Simulation summary

Sn4Pt (Ccce) (+1% (001) biaxial strain) was studied in r²SCAN, where its cell length a equals 6.529 Å, its unit-cell parameter b equals 11.58 Å, its unit cell dimension c equals 6.413 Å, its crystal density equals 9.177 g/cm3, its average distance from each atom to its closest neighbor equals 2.814 Å and its minimum first-shell coordination distance d_min of Pt equals 2.814 Å. When Sn4Pt (orthorhombic Sn4Pt, Ccce) is measured, a = 6.418, b = 11.366, c = 6.384 Å (Ccce setting, diffraction refinement, on the paper's own axes).
Sn2FeMn5 (Amm2) (+2% uniaxial deformation along [010]) was studied in GGA-PBEsol, where its cell length a equals 4.205 Å, its unit-cell parameter b equals 5.476 Å, its unit cell dimension c equals 9.217 Å, its crystal density equals 8.888 g/cm3, its average distance from each atom to its closest neighbor equals 2.482 Å and its minimum first-shell coordination distance d_min of Sn equals 2.684 Å.
Cd2HgSTe2 (Imm2) (-1.6% uniaxial strain along [001]) was studied in r²SCAN, where its cell length a equals 4.539 Å, its unit-cell parameter b equals 4.541 Å, its unit cell dimension c equals 18.53 Å, its crystal density equals 6.199 g/cm3, its average distance from each atom to its closest neighbor equals 2.711 Å and its minimum first-shell coordination distance d_min of Te equals 2.811 Å.
TiVO4 (I-4m2) was studied in GGA-PBE, where its cell length a equals 3.770 Å, its unit cell dimension c equals 9.562 Å, its crystal density equals 3.978 g/cm3, its average distance from each atom to its closest neighbor equals 1.928 Å, its minimum first-shell coordination distance d_min of V equals 1.921 Å and its maximum first-shell bond length around vanadium equals 1.952 Å.